Simulation summary

| Compound | Space group | System | experiment | Functional | Remark | Result |
|---|---|---|---|---|---|---|
| Li16N8Nb2O | R-3 | - | - | HSE06@PBE | - | calculated bandgap 4.5 eV |
| O3W | P4/nmm | - | O3W (P21/c): smallest direct gap = 3.5 eV (direct optical gap, photoelectrochemical) | PBEsol | - | calculated lowest direct band-gap energy E_dir 0.547 eV |
| A15 SiV3 | Pm-3n | - | formation enthalpy = -150.7 kJ/mol (cubic) | PBE | - | E_f -0.5 eV atom⁻¹ |
| MnS | R-3m | - | MnS (Fm-3m): bulk modulus = 72 GPa | r2SCAN | - | bulk modulus K 83 GPa |
| LiGa2As2 | Cmmm | - | - | PBEsol | doubtful: it includes the strain energy of another functional's geometry | E_f 0.0 eV atom⁻¹ |
| AgCrO2 | C2/m | - | AgCrO2 (R-3m): volume = 11.90 Å³/atom (diffraction) | SevenNet-l3i5 (machine-learned potential) | doubtful | volume 13 Å³/atom |
| CdGeSeTe | R3m | - | - | PBE | - | volume 26 Å³/atom |
| CaGeHNi | P4/nmm | under biaxial strain of +1% in the (100) plane | - | AM05 | - | D(E) averaged from about 0.2 eV below to about 0.2 eV above EF 0.355 states/eV per atom |
| Al3As2P | Cmc21 | +3% [010] uniaxial strain | - | RPBE | - | electron effective mass m* 0.33 m_e |
| Ge4PbSn | P3m1 | - | - | PBEsol | - | calculated bandgap 0.0 eV |
| GaInSb2 | P3m1 | - | - | PET-MAD-S 1.6 (machine-learned potential) | - | volume 32 Å³/atom |
| AlIn2N4Y | Cm | - | - | GW (G0W0 from PBE) | - | calculated bandgap 1.3 eV |